DFT results

According to DFT (PBEsol), the (11-20) surface of Sn2GeSeTe2 in P3m1 (6.5 Å film) has an ionization potential of 4.78 eV. According to DFT-LDA, a freestanding sheet of Hf2ZrS6 has an ionization potential of 6.49 eV. According to r2SCAN meta-GGA, the (111) surface of fluorite CdF2 in Fm-3m (9.3 Å film) has an ionization potential of 8.61 eV. Experimentally, CdF2 (Fm-3m) has an ionisation energy of 11.7 eV (photoemission threshold, UPS). At the DFT-LDA level, a (11-20) slab of ordered InP0.5Sb0.5 in P3m1, No. 156 (t_film = 6.5 Å) shows an ionization potential of 5.21 eV. At the PBE+D3 level, a freestanding sheet of 2H beta-GaSe (number of layers: 3) shows an ionization potential of 5.29 eV. In experiments on GaSe (phase not stated), the ionisation energy is 5.4 eV. At the DFT (PBE) level, a (001) slab of TiO2-B (t_film = 18.8 Å) shows an ionization potential of 6.91 eV. As measured, TiO2 (P42/mnm) has an ionisation energy of 7.36 eV (single crystal, (001) face, photoelectron spectroscopy). At the DFT (PBEsol) level, a (10-11) slab of Li6TeO6 in R-3, No. 148 (t_film = 15.0 Å) shows an ionization potential of 4.93 eV. At the DFT (PBEsol) level, a (11-20) slab of In3PAsSb in P3m1, No. 156 (t_film = 6.5 Å) shows an ionization potential of 4.92 eV. At the rev-vdW-DF2 level, a (100) slab of tetragonal SrTiO3 (t_film = 11.0 Å) shows an ionization potential of 6.48 eV. When SrTiO3 (cubic perovskite, Pm-3m) is measured, the ionisation energy is 7.5 eV ((001) face, photoelectron spectroscopy). At the DFT (PBE) level, a neutral vacant Se site (site 1 of 3) in a sheet of ordered MoSe1.75S0.25 (36-atom simulation cell) (remark: doubtful) shows an ionization potential of 5.33 eV. At the DFT (PBE) level, the (11-20) surface of InGaAs2 in P3m1 (4.1 Å film) shows an ionization potential of 5.39 eV. According to HSE06@PBE, a freestanding sheet of 2H-WS2 (1 ML) has an ionization potential of 5.89 eV. As measured, WS2 (R3m) has an ionisation energy of 5.74 eV (film, 1 layer). At the DFT (PBE) level, a (11-20) slab of ordered LiTa0.5Nb0.5O3 in R-3, No. 148 (t_film = 7.8 Å) shows an ionization potential of 6.91 eV. At the DFT (PBE) level, a sheet of HfSn2S6 in R-3 (2 layers) shows an ionization potential of 6.81 eV. According to HSE06 hybrid DFT, the (010) surface of In3P2As in Imm2 (12.8 Å film) has an ionization potential of 5.43 eV. At the vdW-DF-cx level, a (010) slab of Ga3NPAs in Cm, No. 8 (t_film = 3.7 Å) shows an ionization potential of 5.53 eV.